Ti2Rh (space group I4/mmm) | SG4 | lowest optical phonon at the zone centre (negative if imaginary): 180.8 cm⁻¹
NiAu (space group P4/nmm) | DFT-PBEsol | density of states within about 0.2 eV of the Fermi level: 1.067 states/eV per atom | mean Fermi velocity: 2.356 10⁵ m/s | spin polarisation near the Fermi level: -63.66 % | largest spin moment on one atom: 0.527 μB
wurtzite zinc telluride | DFT-HSE06 | calculated band gap: 2.19 eV [experiment: ZnTe (P63mc): band gap = 2.3 eV (nanostructure, micro-photoluminescence of single nanowires at room temperature)]
LaMnSbO6 (space group P312) | DFT-HSE06 | lattice constant a: 5.112 Å | lattice constant c: 5.216 Å | density: 5.791 g/cm³ | mean distance to the nearest neighbour: 1.968 Å | shortest distance from La to its first shell of neighbours: 2.450 Å | longest distance from La to its first shell of neighbours: 2.450 Å
α-bismuth oxide (space group P21/c), at a pressure of 10 GPa | DFT-r2SCAN | lattice constant a: 5.817 Å | lattice constant b: 7.627 Å | lattice constant c: 7.233 Å | density: 10.44 g/cm³ | mean distance to the nearest neighbour: 2.161 Å | shortest distance from O to its first shell of neighbours: 2.150 Å [experiment: Bi2O3 (monoclinic alpha, P21/c): a = 5.849, b = 8.166, c = 7.51 Å (P21/c setting, on the paper's own axes); Bi2O3 (α, P21/c) at ambient pressure: density = 9.39 g/cm³]
Hg3Zn3Se2S2Te2 (space group Cm) | PET-OMat-S (machine-learned potential) | volume: 27.8 Å³/atom
CsRbK4Te2H2 (space group I4/mmm) | DFT (LDA) | calculated smallest direct gap: 2.165 eV
beryllium hydride (space group I-42d), -3.6% uniaxial strain parallel to [100] | BEEF-vdW | volume: 8.4 Å³/atom [experiment: unstrained BeH2 (Ibam): volume = 8.09 Å³/atom (diffraction)]
MnZnCl2 (space group C2/m) | DFT-PBEsol | shear modulus (Hill average): 6.04 GPa | Young's modulus (Hill average): 15.25 GPa | highest zone-centre vibration of the computed cell: 259.7 cm⁻¹ | largest spin moment on one atom: 4.365 μB | Poisson's ratio (Hill average): 0.262 | longitudinal speed of sound in a polycrystal: 2.391 km/s
CdSnZn2Te4 (space group C2/m), under biaxial strain of +2% in the (010) plane | DFT-r2SCAN | longest distance from Sn to its first shell of neighbours: 3.121 Å | strain normal to the (010) plane: -1.604 %
ZrInSeS (space group R3m) | DFT-r2SCAN | formation energy: -1.22 eV/atom
In2BiSbS2 (space group Cm) | HSE06+D3(BJ) | lowest optical phonon at the zone centre (negative if imaginary): 49.29 cm⁻¹
CdZn5O6 (space group C222) | DFT-r2SCAN | volume: 12.4 Å³/atom
Ca4Ni (space group Pm-3m) | HISS | bulk modulus: 24 GPa
GeSiC2 (space group P-6m2), +1% uniaxial strain parallel to [11-20] | PBEsol on HSE06 bands with spin–orbit coupling | electron mobility at 300 K (mean over directions): 186.2 cm²/(V s) | electron mobility at 300 K (along the stress): 244.8 cm²/(V s) | electron mobility at 300 K (across the stress, on average): 156.8 cm²/(V s) | hole mobility at 300 K (mean over directions): 62.09 cm²/(V s) | hole mobility at 300 K (along the stress): 88.71 cm²/(V s) | hole mobility at 300 K (across the stress, on average): 48.78 cm²/(V s)
ZrSn2S6 (space group R-3) | rVV10 | formation energy: -0.82 eV/atom
Ti3Cd2 (space group R-3m) | WC | magnetic moment: 0.42 μB/atom
marcasite-type ruthenium dinitride, +3% uniaxial strain parallel to [001] | SCAN (remark: doubtful: the average over energy may be far from the value at the Fermi level itself, and can even change the other way) | density of states within about 0.2 eV of the Fermi level: 0.376 states/eV per atom
Ga2AlBP4 (space group P3m1), under biaxial strain of +1.5% in the (10-10) plane | r2SCAN+rVV10+SOC | energy relative to the unstrained cell: 5.667 meV/atom | mean in-plane stress, positive in tension: 3.287 GPa
SrNiAlGe2 (space group I4mm) | DFT-r2SCAN | resistivity from phonons at 300 K (in the basal plane): 18.85 μΩ cm | resistivity from phonons at 300 K (along c): 16.07 μΩ cm | electron-phonon coupling constant λ: 0.335 | electrons' mean free path at 300 K: 10.63 nm
ZnNiGaAl (space group P4mm) | DFT-PBEsol | lowest optical phonon at the zone centre (negative if imaginary): 126.1 cm⁻¹
NiAl4 (space group R-3m) | DFT-PBEsol | volume: 14.6 Å³/atom
Ti2GeC MAX phase (space group P63/mmc) | PET-OMat-S (machine-learned potential) | volume: 13.4 Å³/atom
CaPb3F8 (space group Pm-3m) | PET-MAD-S 1.6 (machine-learned potential) | bulk modulus: 75 GPa